Computed values

crystal	space group	case	theory	remark	result	measured
TlCu₃SeS	C2/m, no. 12	-	DFT-LDA	-	mean atomic volume 17.4 A^3/atom	-
InAlN2	P-4m2	at 1.5 GPa	DFT (PBEsol)	doubtful	total (electronic + ionic) dielectric constant 10.8	-
PtNi₂Ga₃	P4/mmm, no. 123	-	r2SCAN meta-GGA	-	lowest optical phonon frequency at Γ (imaginary shown as negative) 44.00 cm-1	-
Hf₂O	P-3m1, no. 164	-	optB88-vdW	-	ab-plane ρ × λ 24.10 10⁻¹⁶ Ω m²; (ρλ)_c 13.32 10⁻¹⁶ Ω m²	-
YAlF₆	Fm-3m, no. 225	-	r2SCAN meta-GGA	-	ΔEf -4.14 eV per atom	-
PdNiGeSi	Pmn21	-	r2SCAN meta-GGA	-	mean atomic volume 14.1 A^3/atom	-
InGaS₂Se	Cmc2₁, no. 36	-	rVV10	without LO-TO splitting	maximum zone-center phonon frequency (no LO-TO splitting) 353 cm-1	-
ordered Ga₀.₅Al₀.₅N	Pmmn, no. 59	-	r2SCAN meta-GGA	without LO-TO splitting	maximum zone-center phonon frequency (no LO-TO splitting) 707 cm-1	-
In₂Ga₅P₇	R3m, no. 160	-	r2SCAN meta-GGA	-	hole effective mass (harmonic mean over directions) 0.315 m_e	-
Cs2Li3I5	C2/m	at 2 GPa	HSE06 hybrid DFT	-	calculated lowest direct band-gap energy E_dir 5.276 eV	-
SrZrAu2Zn2	P-3m1	-	r2SCAN meta-GGA	-	ρ_calc 9.035 g/cm3; mean NN distance 2.805 Å; lattice parameter a 4.513 Å; lattice parameter c 7.332 Å; average distance from the Au site to its 7 nearest neighbors 2.787 Å	-
W7Cu	C2/m	on the lattice of W7Ag	r2SCAN meta-GGA	-	electrical resistivity at 300 K 17.4 μΩ-cm	-
InGa₅B₂P₈	R3m, no. 160	-	DFT-LDA	doubtful: it includes the strain energy of another functional's geometry	ΔEf -0.19 eV per atom	-
HfS₂	R-3m, no. 166	-	HSE06+D3(BJ)	-	calculated lowest direct band-gap energy E_dir 2.944 eV	-
LiCaAs	P-6m2	-	WC	doubtful: the gap is so narrow that the bands may be inverted	hole effective mass (harmonic mean over directions) 0.722 m_e	-
Hg₃STe₂	Imm2, no. 44	-	r²SCAN+rVV10	-	ΔEf -0.17 eV per atom	-
orthorhombic SnSe	Pnma, no. 62	sheared by +4.5% between the [010] and [100] axes	r²SCANh	-	calculated lowest direct band-gap energy E_dir 1.566 eV	unstrained SnSe (orthorhombic (GeS-type, Pnma)): smallest direct gap 1.07 eV (single crystal, 20 K, photoreflectance)
BaSrBiTaO₆	R3, no. 146	-	AM05	-	average electron effective mass 0.62 m_e	-
Y₃AuZn₂	P-3m1, no. 164	-	DFT (PBEsol)	-	C33 126.2 GPa; C44 29.71 GPa; polycrystalline Poisson's ratio ν (Hill average) 0.313; polycrystalline longitudinal sound velocity 4.010 km/s; aggregate shear-wave velocity VS 2.093 km/s; Debye temperature ΘD from the average sound velocity 248.7 K	-
ZnNbF6	P312	+2.4% biaxial strain in the (0001) plane, other dimensions held	DFT (PBEsol)	-	calculated Eg 0.00 eV	-
karelianite (V₂O₃)	-	-	PBEsol+U	-	largest atomic spin magnetic moment 1.936 μB	ordered moment 1.2 μB (for V)
ordered RuAl₂.₂₅In₀.₇₅	P2/m, no. 10	-	r2SCAN meta-GGA	-	ρ_calc 5.624 g/cm3; mean NN distance 2.512 Å; lattice parameter a 6.743 Å; lattice constant b 6.352 Å; lattice parameter c 6.837 Å; conventional-cell β 91.27 °	-
GaAlTe3	Cmc21	-	HSE06+D3(BJ)	-	bulk modulus K 39 GPa	-
Mg₃Zn₃SiO₈	C2/m, no. 12	-	optB88-vdW	doubtful: it includes the strain energy of another functional's geometry	ΔEf -2.43 eV per atom	-